{"compound": "intermetallic Y3Ru2Al", "space_group": "P4/mmm, #123", "method": "PBEsol", "volume [Å3/atom]": 20.3}
{"compound": "GeSn8C3", "space_group": "P3m1, #156", "method": "r2SCAN", "crystal density [g/cm³]": 6.192, "avg. NN distance r_NN [Å]": 2.328, "unit-cell parameter a [Å]": 3.456, "c-axis lattice parameter [Å]": 27.44, "mean radius of the first coordination shell around the tin site [Å]": 2.743}
{"compound": "Ba2C2I", "space_group": "C2/c, #15", "method": "PBEsol", "electronic DOS in a window of about ±0.2 eV centered on the Fermi energy [states/eV per atom]": 0.426}
{"compound": "ordered Si1.5Sn0.5C", "space_group": "P3m1, #156", "system": "under 12 GPa pressure", "method": "rVV10", "electronic DOS in a window of about ±0.4 eV centered on the Fermi energy [states/eV per atom]": 0.146}
{"compound": "intermetallic MnFe8Co3Pt4", "space_group": "P4mm, #99", "method": "r2SCAN", "calculated bandgap [eV]": 0.00}
{"compound": "V2Se (vanadium selenide)", "space_group": "P4/nmm, #129", "system": "uniaxially strained by +0.8% along [001]", "method": "TASK", "electronic DOS in a window of about ±0.2 eV centered on the Fermi energy [states/eV per atom]": 0.694}
{"compound": "CCl3F3Ge", "space_group": "C2/m", "system": "on the lattice of CCl3F3Si", "method": "rVV10", "remark": "doubtful", "average electron effective mass [mₑ]": 2.18}
{"compound": "ordered NbReS3.5Te0.5", "space_group": "Pm, #6", "method": "HSE06+D3(BJ)", "calculated bandgap [eV]": 1.04}
{"compound": "Sr3PbH2 (strontium lead hydride)", "space_group": "Cmcm, #63", "method": "PBEsol", "volume [Å3/atom]": 26.5}
{"compound": "ordered Hg0.2Mg0.8Se0.4Te0.6", "space_group": "R3m, #160", "method": "PBEsol", "volume [Å3/atom]": 30.7}
{"compound": "ZrSiTe", "system": "sheet, +3% uniaxial strain along a shortest lattice vector", "method": "r2SCAN", "remark": "without LO-TO splitting", "highest optical phonon frequency at Γ [cm⁻¹]": 337}
{"compound": "ordered Rb0.5K0.5AgCl3", "space_group": "P-1, #2", "system": "under 2 GPa pressure", "method": "MACE-MPA-0 (machine-learned potential)", "volume [Å3/atom]": 26.8}
{"compound": "ZrSnPtS6 (zirconium tin platinum sulfide)", "space_group": "P-31c, #163", "method": "r²SCAN+rVV10", "average electron effective mass [mₑ]": 2.26}
{"compound": "Ca3Al3Si2NbO14", "space_group": "P321, #150", "method": "r2SCAN", "elastic stiffness c33 [GPa]": 241.0, "elastic stiffness c44 [GPa]": 52.07, "VRH Poisson's ratio": 0.304, "polycrystalline longitudinal sound velocity [km s⁻¹]": 7.218, "S-wave velocity of the polycrystalline material [km s⁻¹]": 3.830, "Θ_D (elastic) [K]": 558.2}
{"compound": "intermetallic MnPdNi5", "space_group": "Imm2, #44", "method": "PET-OMat-S (machine-learned potential)", "lowest optical phonon frequency at Γ (imaginary shown as negative) [cm⁻¹]": 83.74}
{"compound": "Na2H2Te", "space_group": "C2/c, #15", "method": "mBJ", "remark": "doubtful", "average electron effective mass [mₑ]": 0.44}
{"compound": "Co2Cu", "space_group": "P-3m1", "method": "PBEsol", "magnetic moment per atom [Bohr magnetons per atom]": 1.05}
{"compound": "SrAu3Ge", "space_group": "P4/nmm", "method": "r2SCAN", "unit-cell parameter a [Å]": 6.320, "c-axis lattice parameter [Å]": 5.542, "crystal density [g/cm³]": 11.27, "avg. NN distance r_NN [Å]": 2.678, "expt.": "a = 6.274, c = 5.494 Å (295 K, diffraction)"}
{"compound": "intermetallic Sc5Ni", "space_group": "C2/m, #12", "system": "under 2 GPa pressure", "method": "PET-OMat-S (machine-learned potential)", "volume [Å3/atom]": 21.0}
{"compound": "Y4HfN5 (yttrium hafnium nitride)", "space_group": "I4/m, #87", "method": "HSE06", "calculated bandgap [eV]": 0.00}
{"compound": "intermetallic CoNiSn", "space_group": "P-62m, #189", "method": "r²SCAN+rVV10", "formation energy [eV/atom]": 0.24}
{"compound": "intermetallic Co3CuAl4", "space_group": "P4/mmm, #123", "method": "r2SCAN", "volume [Å3/atom]": 11.7}
{"compound": "MgNa2SnS4", "space_group": "I-4", "system": "on the lattice of MgNa2SnSe4", "method": "DSH", "calculated bandgap [eV]": 4.26}
{"compound": "V3Al", "space_group": "Cmcm", "method": "PET-OMAD-S (machine-learned potential)", "volume [Å3/atom]": 13.5}